{"formula": "Ir1 Mo1", "sg": "P4/mmm", "xc": "PBEsol", "volume [Å³/atom]": 14.5, "measured": "Ir1 Mo1 (Pmma): volume = 14.64 Å³/atom (diffraction)"}
{"formula": "Hf2 Pd1 Sb3", "sg": "P-4m2", "xc": "HSE06", "formation energy [eV/atom]": -0.62}
{"formula": "Ag2 Au3 Cd3", "sg": "C2/m", "xc": "PBEsol", "density of states within about 0.4 eV of the Fermi level [states/eV per atom]": 0.277, "shear modulus (Hill average) [GPa]": 21.56, "Young's modulus (Hill average) [GPa]": 60.98, "highest zone-centre vibration of the computed cell [cm⁻¹]": 164.5, "Poisson's ratio (Hill average)": 0.414, "longitudinal speed of sound in a polycrystal [km/s]": 3.319}
{"formula": "Cu1 Ge1 Ti1", "sg": "P4/nmm", "xc": "BLYP", "remark": "doubtful: it includes the strain energy of another functional's geometry", "formation energy [eV/atom]": -0.28}
{"formula": "Ag3 Pd3 Sn2", "sg": "P-6m2", "xc": "SevenNet-l3i5 (machine-learned potential)", "volume [Å³/atom]": 17.7}
{"formula": "SrCaHf3O8", "sg": "Cm", "xc": "SOGGA", "remark": "doubtful: it includes the strain energy of another functional's geometry", "formation energy [eV/atom]": -3.41}
{"formula": "Be1 Na1 P1", "sg": "P6_3/mmc", "xc": "PBEsol", "volume [Å³/atom]": 16.9}
{"formula": "Ga1 Mn1", "sg": "P2_13", "case": "on the lattice of MnSi", "xc": "HISS", "net magnetic moment [μB/atom]": 1.74}
{"formula": "MgGeP2", "sg": "Pna21", "xc": "PBEsol", "lowest optical phonon at the zone centre (negative if imaginary) [cm⁻¹]": 72.08, "mean electronic relative permittivity": 9.575, "long-wavelength refractive index (mean over directions)": 3.094}
{"formula": "Bi1 Ca2 O6 Sb1", "sg": "C2/m", "xc": "LDA", "volume [Å³/atom]": 13.8}
{"formula": "Au1 Pd1", "sg": "Pmmn", "xc": "vdW-DF3-opt1", "density of states within about 0.2 eV of the Fermi level [states/eV per atom]": 0.929}
{"formula": "Ca4 Cl1 I1 N2", "sg": "P-6m2", "case": "at 8 GPa", "xc": "HSE06", "computed smallest direct gap [eV]": 3.487}
{"formula": "BaSr5S2Se4", "sg": "C2/m", "xc": "PET-OMAD-S (machine-learned potential)", "bulk modulus [GPa]": 45}
{"formula": "As1 Cl1 S1", "sg": "P6_3mc", "xc": "rev-vdW-DF2", "bulk modulus [GPa]": 29}
{"formula": "Na1 O1 Rb1", "sg": "R-3m", "xc": "AM05", "remark": "doubtful: it relaxed to a cell whose proportions differ from the given one's by over 8%", "formation energy [eV/atom]": -1.17}
{"formula": "Cd3 S3 Te1 Zn1", "sg": "P3m1", "case": "+1.5% biaxial strain in the (0001) plane", "xc": "r²SCAN", "strain normal to the (0001) plane [%]": -1.190}
{"formula": "Al1 As3 In3 Sb1", "sg": "Pmm2", "xc": "PBEsol", "volume [Å³/atom]": 28.1}
{"formula": "Ca2Mg2AsS2Cl", "sg": "Imm2", "xc": "PET-MAD-S 1.6 (machine-learned potential)", "volume [Å³/atom]": 21.8}
{"formula": "Mg5S4Te", "sg": "I-4", "xc": "PBEsol", "mean electron effective mass [m_e]": 0.23}
{"formula": "MgO", "sg": "R-3m", "xc": "rigid-ion Morse (force field)", "volume [Å³/atom]": 9.6, "measured": "MgO (Fm-3m): volume = 9.34 Å³/atom (diffraction)"}
{"formula": "As1 Ga1 O4", "sg": "C222_1", "xc": "MACE-MPA-0 (machine-learned potential)", "volume [Å³/atom]": 17.0, "measured": "As1 Ga1 O4 (P3121): volume = 13.61 Å³/atom (173 K, diffraction)"}
{"formula": "Hf2 O1 Zr2", "sg": "P4/mmm", "xc": "r²SCAN", "density of states within about 0.2 eV of the Fermi level [states/eV per atom]": 0.653, "Drude plasma energy (mean over directions) [eV]": 4.719, "Drude plasma energy (in the basal plane) [eV]": 4.702, "Drude plasma energy (along c) [eV]": 4.753, "resistivity times mean free path, ρλ (mean over directions) [10⁻¹⁶ Ω m²]": 11.24, "resistivity times mean free path, ρλ (in the basal plane) [10⁻¹⁶ Ω m²]": 11.33}
{"formula": "Bi2 Mg6 N1", "sg": "Fm-3m", "xc": "MS0", "formation energy [eV/atom]": -0.36}
{"formula": "Ge1 Mg1 O3", "sg": "R32", "xc": "PBEsol", "volume [Å³/atom]": 9.7, "measured": "Ge1 Mg1 O3 (C2/c): volume = 10.88 Å³/atom (293 K, diffraction)"}